DFT results

Sr2CaPt8Pd (C2/m, monoclinic), neutral Sr_i defect, 36 atoms/cell
functional: AM05
DOS near EF (about ±0.4 eV): 0.601 states/eV per atom

orthorhombic barium vanadium trisulfide
functional: DFT (PBEsol)
magnetic moment per atom: 0.10 μ_B/atom

CaAl2Te4 (I422, tetragonal), (100) face, 8.0 Å thick film
functional: DFT (PBEsol)
surface energy: 0.17 J m⁻²

LaTiSi (P4/nmm, tetragonal)
functional: HSE06 hybrid DFT
DOS near EF (about ±0.4 eV): 0.772 states/eV per atom

Y5Ru4Ni (P4/mmm, tetragonal), (110) face, 7.1 Å thick film
functional: HISS
calculated Eg: 0.00 eV

YbIn3, thin (111)-oriented layer, thickness ≈ 8 Å
functional: DFT (PBEsol)
remark: doubtful
DOS near EF (about ±0.2 eV): 0.602 states/eV per atom

MnAl4, thin (110)-oriented layer, approx. thickness: 9 Å, orientation: {210} (parent cubic basis)
functional: r2SCAN meta-GGA
DOS near EF (about ±0.2 eV): 0.513 states/eV per atom
spin polarization P close to the Fermi level: 8.80 %
maximum spin magnetic moment on a single atom: 2.907 μ_B

Mg2Zn5S7 (R3m, rhombohedral), Cd_Zn defect (site 5 of 5), 1 out of 15
functional: r2SCAN+D4
calculated maximum bandgap in the neighbourhood of the Fermi energy: 2.781 eV
calculated energy gap between occupied and unoccupied states: 2.781 eV

CuC3NH4I (P-1, triclinic)
functional: HSE06+D3
cell volume per atom: 12.8 Å3/atom
experiment: volume = 13.11 Å³/atom (293 K, diffraction)

TiMnCu4Ga2 (P4/mmm, tetragonal)
functional: GAM
calculated Eg: 0.00 eV

Ta4Mo5 (I4/mmm, tetragonal), (110) face, 13.6 Å thick film
functional: HSE06 hybrid DFT
WF: 4.74 eV

Mn5Co (P-62m, hexagonal), (10-10) face, 14.7 Å thick film
functional: MEAM (force field)
surface energy: 1.64 J m⁻²